Calculated properties

Calculations on A15 SnTa3 ((001) in-plane biaxial strain of +1.2%) with MACE-MPA-0 (machine-learned potential) yield an elastic strain energy of 5.212 meV atom⁻¹ and an average in-plane stress (tensile positive) of 3.684 GPa.
Calculations on Zn4GeSiO8 (space group I-4) (+1.2% [001]/[100] shear strain) with DFT-PBEsol (remark: doubtful) yield a mh* (harmonic average over directions) of 2.774 m₀.
Calculations on NdVO3 (space group Pm-3m) (at 4.5 GPa) with r²SCAN+rVV10 yield a DOS within ~0.2 eV of EF of 1.401 states/eV per atom, a degree of spin polarisation around EF of 99.00 % and a largest single-site spin moment (m_max) of 3.086 μB.
Calculations on sodium zinc oxide (Na2Zn2O3) (space group P43212) with HSE06@PBE yield a calculated Eg of 3.0 eV.
With DFT (r2SCAN), we obtain for aluminum tantalum niobium oxide (Al2TaNbO8) (space group Pnc2) (remark: doubtful) a CBM effective mass of 1.09 m₀.
With revPBE+D3(BJ), we obtain for calcium magnesium oxide (CaMgO2) (space group Fd-3m) (remark: doubtful: it includes the strain energy of another functional's geometry) an energy difference ΔE with respect to the P4/mmm ordered configuration of -72.17 meV atom⁻¹.
With DFT-PBE, we obtain for WSiC2 (space group P63mc) (+1.5% uniaxial strain along [11-20]) an a of 3.112 Å, a c-axis lattice parameter of 11.23 Å, a ρ_calc of 8.243 g/cm^3, a mean nearest-neighbour (NN) spacing of 1.943 Å, a shortest W–neighbor distance in the first coordination shell of 2.037 Å and a maximum distance from W to its first-shell neighbors of 2.135 Å.
With DFT-PBE, we obtain for indium gallium aluminum oxide (InGa2AlO6) (space group Cm) ((010) in-plane biaxial strain of -1%) (remark: doubtful) a mh* (harmonic average over directions) of 1.855 m₀.
With HSE06@PBE, we obtain for Ru4GeSi3 (space group R3) ((0001) in-plane biaxial strain of -2%) (remark: doubtful: the step to a band edge, which was taken from another method's bands, may not hold here) a calculated min. direct gap of 0.248 eV.
In the lab, CrN (Fm-3m) shows an ordered moment of 2.4 μB (for Cr, in the orthorhombic phase below the Néel point, by neutron diffraction). With DFT (r2SCAN), we obtain for rock-salt CrN (space group Fm-3m) (remark: not the ground state) a DOS within ~0.2 eV of EF of 0.297 states/eV per atom, a Fermi velocity averaged over the Fermi surface of 2.784 10⁵ m/s, a degree of spin polarisation around EF of 72.93 % and a largest single-site spin moment (m_max) of 2.869 μB.
As measured, unstrained NiSi (Pnma) has a band gap of 0 eV (metallic, no gap). Calculations on epsilon-FeSi-type NiSi (uniaxial strain ∥ [110]: -1.5%) with LDA (VWN) yield a calculated Eg of 0.0 eV.
With SCAN, we obtain for intermetallic AuIn4 (space group Ccce) (ε_biax = +2% in the (010) plane, all other strains zero) a DOS within ~0.2 eV of EF of 0.382 states/eV per atom.
Calculations on a sheet of NiBr2 (+2% uniaxial strain in its plane, at right angles to a shortest lattice vector) with DFT-PBE yield an electron affinity χ of 5.2 eV.
With HSE06@PBE, we obtain for an ultrathin sheet of tungsten molybdenum sulfide (WMoS4) an ionisation energy of 6.0 eV.
Calculations on iridium cobalt silicide (IrCoSi4) (space group P4/mmm) with SevenNet-l3i5 (machine-learned potential) (remark: doubtful: it relaxed to a cell whose proportions differ from the given one's by over 8%) yield an elastic stiffness coefficient c44 of 57.12 GPa.
With AM05, we obtain for tantalum niobium carbide (Ta3Nb2C5) (space group C2/m) a DOS within ~0.2 eV of EF of 0.328 states/eV per atom.
With DFT-PBEsol, we obtain for W3Re (space group Immm) (+1.6% uniaxial strain along [010]) a DOS within ~0.2 eV of EF of 0.651 states/eV per atom, a Fermi velocity averaged over the Fermi surface of 6.185 10⁵ m/s, an elastic strain energy of 4.104 meV atom⁻¹ and a uniaxial tensile stress (negative in compression) of 6.064 GPa.
Calculations on tin copper oxide (SnCuO2) (space group P4mm) with vdW-DF yield a DOS within ~0.2 eV of EF of 0.454 states/eV per atom and a Fermi velocity averaged over the Fermi surface of 3.106 10⁵ m/s.
Calculations on lead hydride (PbH2) (space group Pnma) with HSE06@PBE yield a calculated min. direct gap of 1.594 eV.
Calculations on hafnium zirconium vanadium sulfide (Hf2ZrVS8) (space group P-3m1) with PBE+D3(BJ) yield an a of 3.536 Å, a c-axis lattice parameter of 22.61 Å, a ρ_calc of 5.126 g/cm^3 and a mean nearest-neighbour (NN) spacing of 2.503 Å.
Calculations on Si2GeSn (space group P3m1) (uniaxial strain ∥ [1-100]: -1.5%) with DFT-PBEsol yield an a of 4.006 Å, a c-axis lattice parameter of 6.753 Å, a ρ_calc of 4.331 g/cm^3, a mean nearest-neighbour (NN) spacing of 2.443 Å, a shortest Si–neighbor distance in the first coordination shell of 2.399 Å and a maximum distance from Si to its first-shell neighbors of 2.597 Å.
Experiment gives unstrained BiSbSe2Te (tetradymite solid solution, R-3m) a band gap of 0.3 eV (77 K, scanning tunneling spectroscopy). Calculations on BiSbSe2Te (space group R3m) ((0001) in-plane biaxial strain of +1.2%) with B3LYP yield a calculated Eg of 1.0 eV.
With AM05, we obtain for scandium indium nitride (ScInN2) (space group C2/m) an average volume per atom of 12 Å3/atom.
With DFT (LDA), we obtain for barium manganese sulfide (BaMnS3) (space group P63/mmc) (remark: doubtful: it includes the strain energy of another functional's geometry) an E_form of -1.4 eV/atom.